First-principles data

Formula	Space group	System	Functional	Volume [Å³ per atom]	measured
MnFeBeB	Pmn21, #31	-	r²SCAN	8.8	-
Tb3Ta2B10	P6/mmm, #191	-	PBE	10.8	-
BiF5	P4/nbm, #125	-	r²SCAN+rVV10	10.9	BiF5 (I4/m): volume = 15.26 Å³/atom (diffraction)
LaNiAs	P213	-	r²SCAN	21.0	-
Ba2CaMoO6	I4/m, #87	-	HSE06	14.7	Ba2CaMoO6 (Fm-3m): volume = 14.71 Å³/atom (diffraction)
Li7Rh7B4	Cmmm	-	PBEsol	12.1	-
Cs2NbSeBr5	I4mm, #107	-	r²SCAN+rVV10	33.7	-
YbNiGa2	Cmcm, #63	-	r²SCAN	17.1	-
Th2(CN2)N2	P-1, #2	spin polarization neglected	r²SCAN	15.3	-
Y2GeTe	R-3m, #166	-	PBE	27.7	-
CHN2Se2	P21/m	-	r²SCAN+D4	16.3	-
LiHS	P4122, #91	-	r²SCAN	15.7	LiHS (Ama2): volume = 15.90 Å³/atom (diffraction)
Hf3Re2Si3C	P63/mcm	-	r²SCAN	14.5	-
Ge3TeSe2	R3m	-	r²SCAN+D4	25.6	-
CaZn2As2	P-3m1, #164	-	HSE06	21.1	volume = 21.03 Å³/atom (diffraction)
HgCdAsBr	Pmma	-	r²SCAN+rVV10	30.4	-